crystal & symmetry & theory & mean atomic volume [Å3/atom] & expt. \\
\hline
ZrSc3N4 & Pm-3m, cubic & DFT-PBEsol & 11.3 & - \\
tantalum monocarbide (TaC) & P63/mmc, hexagonal & PET-OMat-S (machine-learned potential) & 13.2 & TaC (Fm-3m): volume 11.04 Å³/atom (diffraction) \\